Simulation summary

[GGA-PBEsol] LiFeP (space group P4/nmm), +3% uniaxial strain along [001], other dimensions held (remark: without LO-TO splitting): top zone-centre optical mode = 418 cm^-1
[GGA-PBE] zircon-type LuVO4 (space group I41/amd) (remark: without LO-TO splitting): top zone-centre optical mode = 883 cm^-1; vs lab value: highest zone-centre phonon = 900 cm⁻¹ (single crystal, polarized micro-Raman spectroscopy)
[GFN1-xTB (tight binding)] PtSe2, sheet, +2% biaxial strain in its plane (remark: without LO-TO splitting): top zone-centre optical mode = 213 cm^-1
[MACE-MPA-0 (machine-learned potential)] PbGe3O8 (space group Cmmm), keeping the PbSn3O8 lattice (remark: without LO-TO splitting): top zone-centre optical mode = 548 cm^-1